{"formula": "Ca₃Pd₂PtP₃", "sg": "P-62m, hexagonal", "xc": "r2SCAN", "minimum ħω_p over polarizations [eV]": 2.42, "flat-surface absorptance averaged over the solar spectrum [%]": 47, "localized surface plasmon resonance quality factor −ε_1/ε_2 at 800 nm": 0.45, "reflectivity R(λ = 800 nm) [%]": 49, "visible light transmission (VLT) at 10 nm film thickness [%]": 56, "polarised reflectance contrast ΔR at 800 nm [points]": 44}
{"formula": "CaBeC", "sg": "P4/nmm", "xc": "r2SCAN", "net spin moment [Bohr magnetons per atom]": 0.00}
{"formula": "Li7Si2", "sg": "Fm-3m", "xc": "r2SCAN", "volumetric mass density [g/cm^3]": 1.25, "atomisation energy per atom [eV/atom]": 2.09, "N(E_F) [per eV per atom]": 0.29, "measured": "Li7Si2 (Pbam): density = 1.292 g/cm³"}
{"formula": "LiYbAlF₆", "sg": "P-31c, trigonal", "xc": "r2SCAN", "net spin moment [Bohr magnetons per atom]": 0.00}
{"formula": "CsZnSb", "sg": "P63/mmc", "xc": "r2SCAN+rVV10", "computed Kane parameter E_p for the transition across the lowest direct bandgap [eV]": 9.26}
{"formula": "Tb₂RuPt", "sg": "Fm-3m, cubic", "xc": "r2SCAN", "volumetric mass density [g/cm^3]": 12.55, "N(E_F) [per eV per atom]": 0.406}
{"formula": "ilmenite-type ZnGeO3", "sg": "R-3", "case": "gap: HSE06, wavelength: 589, thickness: 500", "xc": "r2SCAN with independent particles and HSE06's gap, where absorption reaches 1 per μm", "remark": "by direct transitions alone, 0.36 eV above the indirect gap", "photon energy at which the absorption coefficient reaches 1 μm⁻¹ [eV]": 4.79}
{"formula": "Ni4Si3P9", "sg": "R3", "xc": "r2SCAN", "formation enthalpy [eV/atom]": -0.34}
{"formula": "La2MgSnO6", "sg": "P21/c", "xc": "r2SCAN", "formation enthalpy [eV/atom]": -3.08}
{"formula": "monoclinic NiP2", "sg": "C2/c", "xc": "r2SCAN", "ion-clamped dielectric constant": 21.81, "frequency of the lowest-lying optical mode [cm-1]": 120, "maximum phonon frequency ω_max at Γ (with NAC) [cm-1]": 470, "largest principal refractive index": 5.30, "average Born effective charge of Ni [e]": -2.04}
{"formula": "PbBi₂Te₂Se₂", "sg": "R-3m, rhombohedral", "xc": "r2SCAN+rVV10", "remark": "without LO-TO splitting", "top zone-centre optical mode [cm-1]": 160}
{"formula": "tungsten trioxide", "sg": "Ima2, orthorhombic", "xc": "r2SCAN", "formation enthalpy [eV/atom]": -2.29, "measured": "WO3 (P21/c): formation enthalpy = -842.9 kJ/mol, or -2.184 eV/atom"}